Simulation summary

Within GFN1-xTB (tight binding), InGa₃O₆ [Cm] ((001) in-plane biaxial strain of +1%) is found to have an atomic volume of 12.0 A^3/atom.

Within PBE+D3(BJ), W₃SnSe₅Te₃ [Pm] (uniaxial [010] strain of -1.5%) is found to have an atomic volume of 22.9 A^3/atom.

VPtNi [Pmmm] ((001) in-plane biaxial strain of +1.5%) was studied in GGA-PBEsol, where its atomic volume equals 12.9 A^3/atom.

Within GGA-PBE, Si₃Ge₂Sn [P3m1] ((0001) in-plane biaxial strain of +3.6%) is found to have an atomic volume of 25.4 A^3/atom.

Within GGA-PBE, InGaAs2 [P3m1] is found to have an atomic volume of 26.7 A^3/atom.

Within GGA-PBE, WTiO₄ [Cmmm] (uniaxial [100] strain of +3.6%) is found to have an atomic volume of 11.3 A^3/atom.

SiO₂ [I4₁/amd] was studied in PBE+D3(BJ), where its atomic volume equals 8.7 A^3/atom. When SiO2 (P3121) is measured, the volume is 12.58 Å³/atom (diffraction).

Within GGA-PBEsol, GeO₂ [P6₃/mmc] is found to have an atomic volume of 21.5 A^3/atom. Experimentally, GeO2 (P42/mnm) has a volume of 9.20 Å³/atom (diffraction).

cubic CsPbBr₃ [Pm3̄m] was studied in GGA-PBEsol, where its atomic volume equals 40.3 A^3/atom. Measurements on it find a volume of 40.45 Å³/atom (diffraction).

Within Tersoff (force field), C [Fd-3m] (at 9 GPa) is found to have an atomic volume of 5.6 A^3/atom. Experiment gives C (Fd-3m) at ambient pressure a volume of 5.67 Å³/atom (diffraction).

Within PBE+U, AgCoSiO₄ [C222₁] is found to have an atomic volume of 14.8 A^3/atom.

Within r2SCAN meta-GGA, TlCu₂Br₃ [Cmcm] is found to have an atomic volume of 27.2 A^3/atom.

Within GGA-PBE, KFeTe₂ [C2/c] is found to have an atomic volume of 33.7 A^3/atom.

Within r2SCAN+D3(BJ), Sb₂STe₂ [Cm] (at a pressure of 1.5 GPa) is found to have an atomic volume of 28.9 A^3/atom.

HfZr2VO8 [Amm2] was studied in MACE-MPA-0 (machine-learned potential), where its atomic volume equals 11.3 A^3/atom.

SnGeO₄ [Cmmm] (uniaxial [001] strain of +1%) was studied in GGA-PBE, where its atomic volume equals 11.2 A^3/atom.